Crystal	Symmetry	Case	Theory	Remark	Bulk modulus B0 [GPa]	lab value
FeScO3	R-3, No. 148	-	SevenNet-0 (machine-learned potential)	-	170	-
Ga5BP6	Cm, No. 8	-	PET-MAD-S 1.6 (machine-learned potential)	-	89	-
wurtzite CdTe	P63mc	-	GGA-PBE	-	35	CdTe (cubic ZnS type, F-43m): bulk modulus 42 GPa (mean cation polyhedral modulus, equals crystal's by symmetry)
VCoSr2O6	P4/mmm, No. 123	-	PET-OMat-S (machine-learned potential)	-	123	-
SnZn4SiO8	P2/m, No. 10	-	rigid-ion Morse (force field)	-	157	-
simple cubic arsenic	-	-	GGA-PBE	-	79	As (R-3m): bulk modulus 41.2 GPa (single crystal, single-crystal X-ray diffraction in helium at room temperature)
AgInS2 (silver indium disulfide)	I-42d, No. 122	constrained to the AgInSe2 lattice	r²SCAN+D3(BJ)	-	30	unstrained AgInS2 (chalcopyrite, I-42d): bulk modulus 54.1 GPa
Cd2PbS3	Cc, No. 9	Cc ordering	MACE-MPA-0 (machine-learned potential)	-	34	-
ZnAgPt2	P4/mmm, No. 123	-	GGA-PBE	-	163	-
LiZnPO4 (lithium zinc orthophosphate)	Pnma, No. 62	-	SevenNet-0 (machine-learned potential)	-	94	-
InScN2	P3m1, No. 156	-	PET-OMat-S+D3(BJ) (machine-learned potential)	-	185	-
AlCu2Pt	R-3m, No. 166	-	EAM (force field)	doubtful: it relaxed to a cell whose proportions differ from the given one's by over 8%	113	-
rock-salt scandium monocarbide	Fm-3m, No. 225	-	PET-MAD-S 1.6 (machine-learned potential)	-	159	-
Al3NAsSb	P3m1	-	GGA-PBEsol	doubtful: the cell is unstable against strain in DFT	67	-
trigonal Te	P3121	-	PBE+D3(BJ)	-	37	bulk modulus 24 GPa
C15 Zn2Zr	-	-	GGA-PBEsol	-	119	-